Simulation summary

Compound	Space group	System	Method	Remark	Mean electron effective mass [electron masses]	observed
SnSi5C6	P3m1	-	GLLB-SC	-	0.50	-
orthorhombic ordered GaP₀.₇₅As₀.₂₅	Amm2, No. 38	-	r2SCAN	doubtful	0.24	-
hexagonal ordered W₀.₂₅Mo₀.₇₅S₂	P6̄m2, No. 187	(0001) plane strained biaxially by +1%	PBE+D3(BJ)	-	0.64	-
rhombohedral ordered Si₀.₅Sn₀.₅	R3m, No. 160	-	PBEsol	-	0.12	-
monoclinic TiSi₂O₆	C2, No. 5	-	r2SCAN	doubtful	6.60	-
monoclinic NaKH₂O₂	Pm, No. 6	-	PBE+D4	-	0.50	-
vacancy-ordered double perovskite Cs2TeCl6	Fm-3m	-2% biaxial strain in the (001) plane	LDA	-	0.60	-
CaCdF4	P4/mmm	-	MS2	-	0.50	-
Zn5S3Se2	R3m	+2.4% uniaxial strain along [1-100]	LDA	-	0.14	-
W3MoO12	I4mm	-0.75% biaxial strain in the (100) plane	PBEsol	doubtful	0.23	-
monoclinic ordered AlP₀.₇₅As₀.₂₅	Cm, No. 8	-	RPBE	doubtful	0.34	-
hexagonal La₂BiAlO₆	P6̄m2, No. 187	-	AM05	doubtful	2.03	-
monoclinic HfZrTi₂O₈	Pm, No. 6	-2% uniaxial deformation along [001]	PBEsol	-	0.96	-
tetragonal SrTiO₃	I4/mcm, No. 140	with the lattice vectors of SrZrO₃	PBE	doubtful	0.67	unstrained SrTiO3 (I4/mcm): electron mass 1.5 m_e (single crystal, quantum oscillations)
hexagonal CsInO₂	P6₃/mmc, No. 194	-	r2SCAN	-	0.32	-
rhombohedral BaTiO₃	R3m, No. 160	(0001) plane strained biaxially by +1%	PBEsol	-	1.20	unstrained BaTiO3 (P4mm): electron mass 6.5 m_e